r2SCAN run on CeAlSi2 in P-3m1 (remark: the magnetic order is undecided) finished: maximum local magnetic moment = 0.90 Bohr magnetons, magnetic polarization J = 0.14 T, absolute value of the spin polarization at EF = 26 %, energy of the lowest non-ferromagnetic order relative to the ferromagnetic state = 0.0 meV per magnetic atom
r2SCAN, of the electrons alone, at long wavelengths run on Ca2SbI in R-3m finished: optical anisotropy Δn = 0.164, refractive index (RI) = 2.473
r2SCAN run on reidite (zirconium silicate) finished: enthalpy of formation = -3.35 eV/atom; vs observed: ZrSiO4 (phase not stated): formation enthalpy = -2033.4 kJ/mol (298 K)
r2SCAN run on Na2Zn(CO3)2 in R-3 finished: enthalpy of formation = -1.74 eV/atom
DD-r2SCANH with spin-orbit coupling run on Sr2TaN3 in C2/c finished: computed VBM–CBM gap = 4.06 eV
HSE06 run on RbTlO2 in R-3m finished: volume = 16.7 Å3/atom
r2SCAN run on CuAu I finished: total magnetic moment per atom = 0.00 μB per atom
r2SCAN run on Al (aluminum) finished: volume = 15.9 Å3/atom; vs observed: volume = 16.60 Å³/atom (diffraction)
r2SCAN run on γ-TiAl in P4/mmm finished: density = 3.87 g/cm³, decomposition energy (negative if stable) = -21 meV/atom, cohesive energy = 4.58 eV/atom, DOS at the Fermi level = 0.78 per eV per atom; vs observed: TiAl (L1_0, P4/mmm): density = 3.89 g/cm³, cohesive energy = 4.51 eV per atom
HSE06 run on cubic perovskite rubidium lead iodide finished: computed smallest direct band-gap energy Eg,dir = 1.75 eV
r2SCAN+rVV10 run on KCu2TaSe4 in Ama2 finished: density = 5.44 g/cm³, decomposition energy (negative if stable) = -2 meV/atom, cohesive energy = 4.37 eV/atom
r2SCAN+rVV10, averaged at 300 K run on KSbSe2 in C2/c finished: ⟨mh*⟩ = 1.00 m_e